trigonal TiCrN2 in P-3m1, no. 164 by GGA-PBEsol (remark: not the ground state) → density of states within about 0.4 eV of the Fermi level 0.628 states/eV per atom, spin polarisation near the Fermi level 35.46 %, largest spin moment on one atom 2.063 μB
(010)-oriented monoclinic CuBiO2 surface in C2/m, no. 12, 5.4 Å thick by r²SCAN → surface energy 0.52 J/m²
(110)-oriented monoclinic ordered SrS0.25Se0.75 surface in P2/c, no. 13, 11.0 Å thick by vdW-DF3-opt1 (remark: doubtful: it includes the strain energy of another functional's geometry) → surface energy 0.73 J/m²
monoclinic Pb3SnS4 in P2_1/m, no. 11, neutral missing Sn atom (VSn), supercell size: 32 atoms, reference: pure elements by r²SCAN+rVV10 (remark: doubtful: it includes the strain energy of another functional's geometry) → formation energy 1.48 eV
(001)-oriented orthorhombic Ti3SiC surface in Pnma, no. 62, 5.9 Å thick by r²SCAN → calculated band gap 0.00 eV
(110)-oriented thortveitite-type Mn2As2O7 surface, 5.2 Å thick by PBEsol+SOC (remark: not the ground state) → largest spin moment on one atom 4.454 μB, largest orbital moment on one atom, in size 0.000 μB
CdS in Cm by WC → calculated band gap 1.19 eV [experiment: CdS (P63mc): band gap = 2.42 eV]
hexagonal Ru7B3 in P6_3mc, no. 186, B-site P (PB), substitution level 1/12 by GGA-PBEsol → substitution energy 0.03 eV
hexagonal SrPt4B in P6/mmm, no. 191, Pt-site Al (AlPt) (6-fold site), substitution level 1/24 by r²SCAN → lattice constant a 5.549 Å, lattice constant c 7.551 Å, mean distance from the doped site to its 6 nearest neighbours 2.807 Å, change in volume per atom 0.368 %
rhombohedral ScZn3GaO6 in R3m, no. 160, neutral missing O atom (VO) (site 3 of 6), simulation box of 33 atoms by r²SCAN+rVV10 → calculated widest gap near the Fermi level 1.222 eV, calculated gap between filled and empty levels 1.222 eV
hexagonal ScAuGa in P-62m, no. 189 by GGA-PBEsol → formation energy -0.79 eV per atom
Y2In3 in Fdd2 by GGA-PBEsol → density of states within about 0.4 eV of the Fermi level 0.714 states/eV per atom
(010)-oriented monoclinic Cs2SnHg2Te4 surface in C2/m, no. 12, 7.0 Å thick by HSE → calculated band gap 1.60 eV
Ag2CuAl4 in Imm2, (010) surface, 9.6 Å film by mBEEF (remark: doubtful: the cell's symmetry or starting geometry may have kept it from a lower structure) → work function 4.47 eV
MgSc4Ag5 in P4/mmm, (101) surface, 9.8 Å film by r²SCAN → surface energy 1.42 J/m²
tetragonal Ti4NiZn in P4/mmm, no. 123 by r²SCAN+rVV10 (remark: doubtful: it includes the strain energy of another functional's geometry) → formation energy -0.25 eV per atom